First-principles data

[HISS+SOC] AsTe [Fm3̄m], +1% uniaxial strain along [001], other dimensions held: theoretical band gap Eg = 0.00 eV
[r²SCAN] Ru5Au [P4/mmm], on the lattice of Pt5Au: theoretical band gap Eg = 0.00 eV
[HISS] Zr2B3 [Cmcm]: theoretical band gap Eg = 0.00 eV
[HSE06] Ta₈Cr [I4/mmm]: theoretical band gap Eg = 0.00 eV
[PBEsol] Ti₂Cu₃Ag₃ [Pmm2], +2.4% biaxial strain in the (001) plane: theoretical band gap Eg = 0.00 eV
[HSE06] AuRh₇ [Fm3̄m]: theoretical band gap Eg = 0.00 eV
[PBEsol] Pd7Sb [Fm-3m]: theoretical band gap Eg = 0.00 eV
[LDA] NiAgCu₆ [P2/m], at 7.5 GPa: theoretical band gap Eg = 0.00 eV
[LDA] Ir3RuO8 [Immm]: theoretical band gap Eg = 0.00 eV
[HSE06] Rh2In3 [P-3m1]: theoretical band gap Eg = 0.00 eV
[HSE06] tin niobate [C2/c], +4.5% biaxial strain in the (001) plane: theoretical band gap Eg = 2.73 eV [experimental value: unstrained SnNb2O6 (C2/c): optical gap = 2.3 eV (powder, diffuse reflectance)]
[DD-r²SCANH] silicon tetrachloride [I4̄3m], at 1.5 GPa: theoretical band gap Eg = 9.47 eV
[r²SCAN] Sc₃Li₄ [I4/mmm]: theoretical band gap Eg = 0.00 eV
[rev-vdW-DF2] Ir₇Sn [Fm3̄m]: theoretical band gap Eg = 0.00 eV
[TM] SrReF₆ [R3̄m]: theoretical band gap Eg = 1.90 eV
[HSE06] UAu2Si2 [P4/nmm] (remark: not the ground state): theoretical band gap Eg = 0.00 eV [experimental value: UAu2Si2 (I4/mmm): band gap = 0 eV (a metal, no gap)]
[PBEsol] Ir₂NiCu₂Al₅ [Cm], +3% biaxial strain in the (010) plane: theoretical band gap Eg = 0.00 eV
[LDA] SrPbBi₂ [P4/mmm]: theoretical band gap Eg = 0.00 eV
[LDA] NaZr₃O₆ [Cm]: theoretical band gap Eg = 0.00 eV
[PBEsol+DMFT] Pt₃Au₃NiSn [Amm2], on the lattice of Pd3Pt3NiSn: theoretical band gap Eg = 0.00 eV
[LDA] Ru2Al3 [I4/mmm], -1.5% uniaxial strain along [100]: theoretical band gap Eg = 0.00 eV
[HSE06] Ti₁₀SeS₇ [P1], on the lattice of Pt10SeS7: theoretical band gap Eg = 0.00 eV
[PBEsol] TaMnAl2 [P4/mmm], on the lattice of VMnAl2: theoretical band gap Eg = 0.00 eV
[HSE06] Sr₄PbSeI₂ [P2/m]: theoretical band gap Eg = 0.32 eV